First-principles data

When orthorhombic In₅Te₃ in #63 is calculated with r2SCAN+rVV10, the cell volume per atom is 29.6 A^3/atom.
When Pt32C in P-43m (no spin) is calculated with DFT (r2SCAN), the cell volume per atom is 15.2 A^3/atom.
When tetragonal ScRuZn₂ in #139 is calculated with DFT (r2SCAN), the enthalpy of formation is -0.44 eV per atom.
When palmierite-type barium orthovanadate is calculated with a learned potential, harmonic, on a structure that the potential relaxed and DFT didn't, the frequency of the softest zone-centre optic mode with a machine-learning interatomic potential (negative when imaginary) is 39 1/cm, the ω_max(Γ) (MLIP, no LO-TO splitting) is 871 1/cm, the phonon ω_min over cell-doubling q (ML potential, < 0 if imaginary) is 24 1/cm, the imaginary soft-mode frequency from an ML potential (most negative value, 0 if none) is 0 1/cm, the maximum phonon frequency (machine-learning potential) is 950 1/cm and the average phonon frequency from a machine-learning interatomic potential is 334 1/cm.
We ran the study of a defect (r2SCAN, against HSE06's band edges, with one trapped carrier's self-interaction removed) on In on Ge's site in ZnGeO3 in Pnma and found that its ΔHf of the defect at EF = E_VBM + Eg/2 in its most favorable growth limit is 1.59 eV.
We ran DFT (r2SCAN) on Cu72Si23Sb in P-6m2 (no spin) and found that its enthalpy of formation is -0.04 eV per atom.
We ran DFT (r2SCAN) on orthorhombic AgCd₂GaS₄ in #31 and found that its calculated smallest direct band-gap energy Eg,dir is 1.58 eV. Experimentally, AgCd2GaS4 (Pmn21) has a band gap of 2.28 eV (single crystal, 297 K, optical absorption edge).
When orthorhombic BaPdAl in #57 is calculated with DFT (r2SCAN), the enthalpy of formation is -0.61 eV per atom.
When monoclinic RuPS in #14 is calculated with derived from a search for surface states (r2SCAN), the fraction of the bulk semilocal band gap retained at the surface is 57 %.
We ran DFT (r2SCAN) on the (001) surface of tetragonal ScTiAs in #139 and found that its specific surface energy is 1.11 J/m^2.
We ran DFT (r2SCAN) on orthorhombic ordered Mg₀.₇₅Cd₀.₂₅Se in #31 and found that its magnetization M is 0.00 Bohr magnetons per atom.
When hexagonal KSc₃Se₄ in #194 is calculated with r2SCAN+rVV10, the calculated band gap is 0.00 eV.
When NaGaP in C2/m is calculated with DFT (PBEsol), the magnetization M is 0.00 Bohr magnetons per atom.
When orthorhombic Ca₃Ga₃Si₂ in #63 is calculated with DFT (r2SCAN), the enthalpy of formation is -0.48 eV per atom.
When the (100) surface of spinel nickel orthogermanate (atoms: as cut) is calculated with HSE06, as a correction to r2SCAN+U+rVV10, the ionization energy (HSE06) is 7.47 eV and the electron affinity χ calculated with HSE06 is 3.53 eV.
We ran DFT (r2SCAN) on zinc blende cobaltous oxide in #216 and found that its calculated band gap is 0.62 eV.